RhIrBaO6 (No. 163) by PBEsol+DMFT → calculated band gap 0.00 eV
ordered Ti1.5Hf1.5C2 (No. 156) by optPBE-vdW → calculated band gap 0.00 eV
TiZnF6 (No. 163) by r²SCAN → calculated band gap 4.56 eV
CuCNS (P63mc), -4.5% uniaxial strain along [11-20], other dimensions held by HSE06 → mean distance to the nearest neighbour 1.471 Å, shortest distance from C to its first shell of neighbours 1.160 Å, longest distance from C to its first shell of neighbours 1.160 Å
C4H9NO4Se (No. 7), (001) in-plane biaxial strain of +0.8% by LDA → calculated band gap 3.69 eV
ordered Ge1.5Si1.5C2 (No. 160) by PBEsol → volume 12.8 Å³ per atom
wurtzite-stannite ZnCu2GeS4 by CAM-B3LYP → calculated band gap 4.74 eV [experimental value: band gap 2.1 eV (orthorhombic)]
ZnBe4S2Se3 (I-4m2) by SevenNet-l3i5 (machine-learned potential) → elastic constant C44 53.67 GPa, Poisson's ratio (Hill average) 0.278, longitudinal speed of sound in a polycrystal 5.888 km/s, transverse speed of sound in a polycrystal 3.266 km/s, elastic Debye temperature 418.4 K
Zn7S5SeTe (R3m) by Stillinger-Weber (force field) → elastic constant C44 27.07 GPa, Poisson's ratio (Hill average) 0.345, longitudinal speed of sound in a polycrystal 5.688 km/s, transverse speed of sound in a polycrystal 2.765 km/s, elastic Debye temperature 331.4 K
AlCsS2 (No. 15), lattice fixed to that of CsAlSe2 by r²SCAN → bulk modulus 10 GPa
MnNaCs2H6 (No. 164), (0001) in-plane biaxial strain of -1.5% by mBJ → net magnetic moment 0.20 μB per atom
MnSrF6 (No. 149) by HSE06 → calculated band gap 5.48 eV
TaPb2ScO6 (No. 87) by HSE06 → calculated band gap 3.38 eV
Hf5C4O (No. 71) by PBEsol → volume 12.1 Å³ per atom
ZnIn2S4 (P63mc) by HSE06@PBE → calculated smallest direct gap 1.239 eV [experimental value: band gap 2.5 eV (hexagonal, powder, 300 K, UV-Vis diffuse reflectance)]
GaPtZrLi (No. 216) by rSCAN → mean electron effective mass 1.72 electron masses